Simulation summary

Formula, Symmetry, Case, Theory, Volume [Å³/atom], experiment
Ge3C, C2/m, -, DFT (PBEsol), 16.5, -
ordered Ga0.5Al0.5N, "Pmn2_1, #31", at 4 GPa, DFT (PBEsol), 10.7, -
SnSi3C4, Pmm2, -, PBE+D3(BJ), 11.7, -
ordered Si0.5Ge0.5, "I-4m2, #119", +1% uniaxial strain along [110], Tersoff (force field), 21.4, -
InSb (indium monoantimonide), "P-6m2, #187", -, DFT (PBE), 27.7, InSb (F-43m): volume 33.85 Å³/atom (diffraction)
CSn3, "Pm, #6", -, DFT (PBEsol), 24.5, -
Cs4Ni3ZnF12, "R-3m, #166", -, PBE+U, 16.5, -
La2CoCuSb4, "P-4m2, #115", -0.75% biaxial strain in the (001) plane, DFT (PBEsol), 23.6, -